## Sm₂Te₅ (Cmcm, #63)
r²SCAN+rVV10 results
width of hyperbolic range: 1.74 eV
mean interband ε2 from 800 to 2500 nm: 10

## C7H8ClN3O4S2 (P21)
r²SCAN+rVV10 shifted to the HSE06 gap results
onset of direct absorption at 1 per μm: 4.29 eV
calculated onset above band gap: 0.02 eV
onset of direct absorption at 10 per μm: 4.30 eV
direct absorption at 589 nm: 0.00 per μm
efficiency of an ideal solar cell 0.5 μm thick by direct absorption: 0.0 %

## Mg₃Pt₄Sc₂ (C2/m, #12)
r2SCAN meta-GGA results
mean Bader charge (Sc): 1.64 e
mean Bader charge (Mg): 1.57 e
mean Bader charge (Pt): -1.99 e

## BaMgNbO₆Y (P1, #1)
r2SCAN meta-GGA results
field gradient Vzz (Ba): -10.2 ×10²¹ V/m²
field gradient's asymmetry (Ba): 0.22
quadrupole coupling size (Ba): 58.4 MHz
highest NQR line (Ba): 29.4 MHz
field gradient Vzz (Y): -4.59 ×10²¹ V/m²
field gradient's asymmetry (Y): 0.51

## Al₈Ir₄Ti₃ (Fm3̄m, #225)
r2SCAN meta-GGA results
nearest neighbours (Ir–Al): 2.48 Å
nearest neighbours (Ti–Ir): 2.54 Å

## Co₂Ga₂La₃N₃ (I4/mmm, #139)
r2SCAN meta-GGA results
quadrupole coupling size (Ga): 3.18 MHz
highest NQR line (Ga): 1.59 MHz

## AgSeTe₂Y₄ (P2/m, #10)
r²SCAN+rVV10 results
permittivity at 633 nm (ε1): 0.62
permittivity at 633 nm (ε2): 7.5

## InSnSeI (P3m1)
r²SCAN+rVV10 results
volume: 33.1 Å³/atom

## Ca₂InPd₂ (C2/c, #15)
r2SCAN meta-GGA results
mean Bader charge (Ca): 1.37 e
mean Bader charge (Pd): -1.20 e
mean Bader charge (In): -0.34 e

## CrIr₅P (P4/mmm, #123), recoil-free γ-ray resonance absorption by iridium-193
r2SCAN meta-GGA results
mean isomer shift against Ir metal: 0.05 mm/s

## CaO₁₀S₆Sb₁₀ (C2/c, #15)
r2SCAN meta-GGA results
volume: 20.7 Å³/atom
expt.: volume 19.86 Å³/atom (diffraction)

## ErK₃S₆Sm₂ (C2/m, #12)
r²SCAN+rVV10 results
volume: 26.0 Å³/atom

## BaCuErS₃ (Cmcm, #63)
r2SCAN meta-GGA results
hole mass (along a): 0.51 m_e
hole mass (along c): 1.5 m_e
hole mass (along b): 2.3 m_e

## Ga₃Ge₂MnZr₃ (P6̄2m, #189)
r2SCAN meta-GGA results
plasma frequency: 1.76 eV
rms Fermi velocity: 2.45 ×10⁵ m/s
resistivity times mean free path: 42.9 ×10⁻¹⁶ Ω m²
lowest plasma frequency: 1.64 eV
highest plasma frequency: 1.97 eV
resistivity times mean free path along best axis: 32.4 ×10⁻¹⁶ Ω m²

## Mn₉ScZr₂ (C2, #5)
r2SCAN meta-GGA results
nearest neighbours (Mn–Mn): 2.51 Å
nearest neighbours (Zr–Mn): 2.93 Å
nearest neighbours (Sc–Mn): 2.95 Å

## In₈S₃Te₁₂ (C2/c, #15)
r²SCAN+rVV10 results
nearest neighbours (In–S): 2.49 Å
nearest neighbours (In–Te): 2.75 Å

## HfMn (Fd-3m)
r2SCAN meta-GGA results
mean Bader basin volume (Hf): 18.3 Å³
mean Bader basin volume (Mn): 16.8 Å³

## ordered Zr₀.₅Ti₀.₅Pd₇ (P4/mmm, #123)
r2SCAN meta-GGA results
resistivity times mean free path along worst axis: 14.2 ×10⁻¹⁶ Ω m²

## CaCs₆S₄ (P6₃mc, #186)
r²SCAN+rVV10 results
electron mass (in the ab plane): 0.60 m_e
electron mass (along c): 0.53 m_e

## WTeS (F-43m)
r2SCAN meta-GGA results
absorption of a small sphere in water (400 to 700 nm): 10 μm²/μm³
absorption of a small sphere in water (700 to 1350 nm): 7.9 μm²/μm³

## LiNa₂S₄V (Pmn2₁, #31)
r2SCAN meta-GGA results
electron mass (along b): 2.0 m_e
electron mass (along a): 3.2 m_e
electron mass (along c): 3.6 m_e

## PtF3 (R-3)
r²SCAN shifted to the HSE06 gap results
refractive index at 589 nm (across c): 2.38
refractive index at 589 nm (along c): 2.55

## GeOZr₃ (Cmcm, #63)
r2SCAN meta-GGA results
shear modulus: 82.5 GPa
Young's modulus: 211 GPa
Poisson ratio: 0.28
density: 7.17 g/cm³
hydrostatic bulk modulus: 157 GPa
universal anisotropy index: 0.52

## CScY (P2₁/m, #11)
r²SCAN+rVV10 results
elastic constant (C44): 13.2 GPa
elastic constant (C55): 16.1 GPa
elastic constant (C66): 62.2 GPa
elastic constant (C15): 6.0 GPa
elastic constant (C25): -8.4 GPa
elastic constant (C35): 3.0 GPa

## Cu₂MgPd₈ (C2/m, #12)
r2SCAN meta-GGA results
quadrupole coupling size (Cu): 3.44 MHz
highest NQR line (Cu): 1.86 MHz

## BaPd2Zn (Pmmn)
r2SCAN meta-GGA results
quadrupole coupling size (Pd): 146 MHz
highest NQR line (Pd): 43.8 MHz
field gradient Vzz (Zn): 6.28 ×10²¹ V/m²
field gradient's asymmetry (Zn): 0.16
quadrupole coupling size (Zn): 18.5 MHz
highest NQR line (Zn): 5.53 MHz

## NbNi₃O₁₆P₄ (Pm, #6)
r²SCAN+U results
magnetisation: 0.21 T
spin polarisation at Fermi level: 100 %

## As₂BaS₄ (P2₁/c, #14)
r²SCAN with spin–orbit coupling results
valence spin splitting: 0.00 meV
valence spin splitting coefficient α: 0.00 eV Å
conduction spin splitting: 0.00 meV
conduction spin splitting coefficient α: 0.00 eV Å

## Ag₃PdSc₁₀ (P6₃/mmc, #194)
r2SCAN meta-GGA results
interband ε2 (3 eV): 9.7
interband ε2 (5 eV): 5.5

## Rb3Cu3As2 (R-3m)
r²SCAN+rVV10 results
elastic constant (C11): 42.3 GPa
elastic constant (C12): 14.8 GPa
elastic constant (C13): 20.3 GPa
elastic constant (C33): 50.8 GPa
elastic constant (C44): 14.0 GPa
elastic constant (C14): -8.9 GPa

## AlFrTe₂ (C2/c, #15)
r²SCAN with spin–orbit coupling results
valence spin splitting: 0.00 meV
valence spin splitting coefficient α: 0.00 eV Å
conduction spin splitting: 0.00 meV
conduction spin splitting coefficient α: 0.00 eV Å

## CeLi₄O₄ (Cmcm, #63)
r2SCAN meta-GGA results
distance to the next valence band: 0.19 eV